According to r2SCAN+D4, Pd2MnSn (space group Fm-3m) has a magnetic moment per atom of 1.09 μB per atom. In the lab, it shows a saturation moment per atom of 1.05 μB (ground state).

According to AM05, cubic ZnCr2Se4 (space group #227) has a magnetic moment per atom of 0.86 μB per atom. In experiments on it, the saturation moment per atom is 0.8571 μB (spinel, 2 K, magnetisation).

According to LAK, hexagonal Pt2B (space group #194) has a magnetic moment per atom of 0.00 μB per atom.

According to PBE0, A15 V3Si has a magnetic moment per atom of 0.00 μB per atom.

According to DFT-PBE, trippkeite (CuAs2O4) (remark: in its own antiferromagnetic order) has a magnetic moment per atom of 0.00 μB per atom. In the lab, it shows a net moment of 0.15 μB/atom (at 1.85 K, by SQUID magnetometry, on randomly oriented crystals).

At the rev-vdW-DF2 level, hcp Er (remark: 4f moments left out) shows a magnetic moment per atom of 0.00 μB per atom. When Er (P63/mmc) is measured, the saturation moment per atom is 9.1 μB (low-temperature saturation magnetization).

According to hybrid DFT (HSE06), β-MnS (space group #216) (remark: in its own antiferromagnetic order) has a magnetic moment per atom of 0.00 μB per atom.

According to MS2, D022 VAl3 has a magnetic moment per atom of 0.00 μB per atom.